First-principles data

| compound | symmetry | case | method | remark | result | lab value |
|---|---|---|---|---|---|---|
| Ba₃Sb₂O | Pbam | Sn_Sb center (site 1 of 2), site fraction 1/16 | r2SCAN meta-GGA | - | cell parameter a 12.63 angstrom; cell length b 12.88 angstrom; unit-cell parameter c 5.077 angstrom; mean distance between the dopant and the closest atom 2.865 angstrom; ΔV/V (per-atom volumes) 0.497 % | - |
| Pd₅Ag₇Sn₃Sb | Pm | Pb_Ag center (site 6 of 7), site fraction 1/14 | r2SCAN meta-GGA | - | cell parameter a 5.976 angstrom; cell length b 4.717 angstrom; unit-cell parameter c 10.23 angstrom; average distance from the impurity site to the 12 nearest atoms 3.028 angstrom; ΔV/V (per-atom volumes) 2.360 % | - |
| Mg₄Ag₅Bi | P4/mmm | - | r2SCAN meta-GGA | - | cell parameter a 3.385 angstrom; unit-cell parameter c 16.91 angstrom; density ρ 7.249 g cm⁻³; mean NN distance 2.893 angstrom; shortest nearest-neighbor distance 2.847 angstrom | - |
| Pt₂SnBi | P-6m2 | - | r2SCAN meta-GGA | - | cell parameter a 4.256 angstrom; unit-cell parameter c 5.512 angstrom; density ρ 13.79 g cm⁻³; mean NN distance 2.757 angstrom; shortest nearest-neighbor distance 2.697 angstrom | - |
| TiMnCu₄Ga₂ | P4/mmm | - | r2SCAN meta-GGA | - | cell parameter a 4.231 angstrom; unit-cell parameter c 5.871 angstrom | - |
| tetragonal zinc orthotitanate | - | Ga_Ti center, site fraction 1/4 | r2SCAN meta-GGA | - | cell parameter a 5.944 angstrom; unit-cell parameter c 8.486 angstrom; average distance from the impurity site to the 6 nearest atoms 1.987 angstrom; ΔV/V (per-atom volumes) -0.587 % | - |
| Sr₂Cu₃O₅ | Cmmm | In_Sr center, site fraction 1/8 | r2SCAN meta-GGA | - | cell parameter a 3.919 angstrom; cell length b 19.27 angstrom; unit-cell parameter c 3.433 angstrom; average distance from the impurity site to the 8 nearest atoms 2.440 angstrom; ΔV/V (per-atom volumes) -1.465 % | - |
| TaNi14Zn | P4/mmm | - | r2SCAN meta-GGA | - | cell parameter a 5.000 angstrom; unit-cell parameter c 7.066 angstrom | - |
| B6C | R-3m | - | r2SCAN meta-GGA | - | cell parameter a 5.541 angstrom; unit-cell parameter c 12.22 angstrom | - |
| InGa₃AsSb₃ | Pmm2 | - | r2SCAN meta-GGA | - | cell parameter a 4.328 angstrom; cell length b 4.339 angstrom; unit-cell parameter c 12.25 angstrom | - |
| Hf2SnSe6 | - | V substituting for Sn in a sheet, 1 in 4 | HSE06 hybrid DFT | - | cell parameter a 6.528 angstrom; vertical height h between the lowest and highest atoms 3.155 angstrom; average distance from the impurity site to the 6 nearest atoms 2.552 angstrom; relative change in area per atom -1.564 % | - |
| lanthanum fluorosulfide | P-6m2 | Se_F center, site fraction 1/18 | r2SCAN meta-GGA | - | cell parameter a 4.170 angstrom; unit-cell parameter c 4.043 angstrom; average distance from the impurity site to the 3 nearest atoms 2.863 angstrom; ΔV/V (per-atom volumes) 1.879 % | - |
| AcCN2F | P21/m | Sb substituting for C, 1 in 6 | HSE06 hybrid DFT | - | cell parameter a 5.613 angstrom; cell length b 4.157 angstrom; unit-cell parameter c 6.772 angstrom; average distance from the impurity site to the 2 nearest atoms 1.894 angstrom; ΔV/V (per-atom volumes) 3.431 % | - |
| In₂Al₂As₂PSb | Cm | - | HSE06 hybrid DFT | - | cell parameter a 13.88 angstrom; cell length b 4.200 angstrom; unit-cell parameter c 7.314 angstrom; density ρ 4.638 g cm⁻³; mean NN distance 2.499 angstrom; avg. distance from P to its 4 NNs 2.497 angstrom | - |
| Ca2Nb2O7 | Fd-3m | Sb substituting for Nb, 1 in 8 | r2SCAN meta-GGA | - | cell parameter a 10.43 angstrom; average distance from the impurity site to the 6 nearest atoms 1.971 angstrom; ΔV/V (per-atom volumes) -0.242 % | - |
| TiAl₃N₄ | I4/mmm | - | r2SCAN meta-GGA | - | cell parameter a 4.106 angstrom; unit-cell parameter c 8.228 angstrom | - |
| V₆WMn | P4/mmm | - | r2SCAN meta-GGA | - | cell parameter a 4.191 angstrom; unit-cell parameter c 5.981 angstrom; density ρ 8.604 g cm⁻³; mean NN distance 2.557 angstrom; avg. distance from W to its 8 NNs 2.610 angstrom | - |
| AuCu₂ | I4/mmm | Ag_Au center, with 6.25% silver | r2SCAN meta-GGA | doubtful: the k-mesh, or the interpolation on it, may be too coarse | cell parameter a 3.080 angstrom; unit-cell parameter c 8.549 angstrom | - |
| Ba2GeTe2F2 | P-4m2 | As substituting for Te, 1 in 8 | r2SCAN meta-GGA | - | cell parameter a 4.480 angstrom; unit-cell parameter c 10.00 angstrom; average distance from the impurity site to the 2 nearest atoms 2.509 angstrom; ΔV/V (per-atom volumes) -2.346 % | - |
| LiH₃O₂ | C2/m | - | HSE06+D3 | - | cell parameter a 7.269 angstrom; cell length b 8.193 angstrom; unit-cell parameter c 3.114 angstrom; density ρ 1.597 g cm⁻³; mean NN distance 1.147 angstrom; angle between the a and c axes of the conventional cell 109.8 ° | a = 7.37, b = 8.26, c = 3.19 Å (diffraction, on the paper's own axes), density 1.51 g/cm³ (293 K) |
| Ag4Sn | I4/m | - | r2SCAN meta-GGA | - | cell parameter a 6.645 angstrom; unit-cell parameter c 4.192 angstrom; density ρ 9.873 g cm⁻³; mean NN distance 2.931 angstrom; avg. distance from Sn to its 12 NNs 2.977 angstrom | Ag4Sn (Mg type (hP2), P63/mmc): density 10 g/cm³ |
| TiFePt₂ | P4/mmm | Ni_Fe center, site fraction 1/8 | r2SCAN meta-GGA | doubtful | cell parameter a 3.869 angstrom; unit-cell parameter c 3.820 angstrom; average distance from the impurity site to the 12 nearest atoms 2.718 angstrom; ΔV/V (per-atom volumes) -0.447 % | - |
| Au₂AgAlTe₄ | I-42m | - | r2SCAN meta-GGA | - | cell parameter a 6.225 angstrom; unit-cell parameter c 12.52 angstrom | - |
| Y5CuTe4 | I4/m | - | r2SCAN meta-GGA | - | cell parameter a 9.648 angstrom; unit-cell parameter c 6.114 angstrom | - |
| D03-ordered triiron aluminide | - | Re_Fe center (next to 8 Fe), site fraction 1/24 | r2SCAN meta-GGA | - | cell parameter a 5.803 angstrom; average distance from the impurity site to the 8 nearest atoms 2.559 angstrom; ΔV/V (per-atom volumes) 0.893 % | - |
| fluorite-type PtIn₂ | - | Al_Pt center, site fraction 1/8 | r2SCAN meta-GGA | - | cell parameter a 6.432 angstrom; average distance from the impurity site to the 8 nearest atoms 2.853 angstrom; ΔV/V (per-atom volumes) 1.323 % | - |
| SrMg₂F₆ | P-31m | - | HSE06 hybrid DFT | - | cell parameter a 5.247 angstrom; unit-cell parameter c 5.199 angstrom | - |
| Hf₂CrN₃ | P-3m1 | - | r2SCAN meta-GGA | - | cell parameter a 3.151 angstrom; unit-cell parameter c 14.89 angstrom | - |
| Mg₂TaN₃ | C2/c | P_N center (next to 3 Mg and 2 Ta), site fraction 1/24 | r2SCAN meta-GGA | - | cell parameter a 9.593 angstrom; cell length b 6.205 angstrom; unit-cell parameter c 5.740 angstrom; average distance from the impurity site to the 5 nearest atoms 2.367 angstrom; ΔV/V (per-atom volumes) 2.880 % | - |
| BaPt₂Au₃ | P6/mmm | - | r2SCAN meta-GGA | - | cell parameter a 5.727 angstrom; unit-cell parameter c 4.434 angstrom; density ρ 14.74 g cm⁻³; mean NN distance 2.856 angstrom; avg. distance from Au to its 8 NNs 2.815 angstrom | - |
| YSc2N3 | Cmcm | - | HSE06 hybrid DFT | - | cell parameter a 11.43 angstrom; cell length b 6.567 angstrom; unit-cell parameter c 4.650 angstrom; density ρ 4.203 g cm⁻³; mean NN distance 2.154 angstrom; shortest nearest-neighbor distance 2.114 angstrom | - |
| YCu₂P₂ | P4/nmm | - | DFT (PBEsol) | - | cell parameter a 4.049 angstrom; unit-cell parameter c 9.267 angstrom; density ρ 6.075 g cm⁻³; mean NN distance 2.437 angstrom; avg. distance from Y to its 18 NNs 3.124 angstrom | - |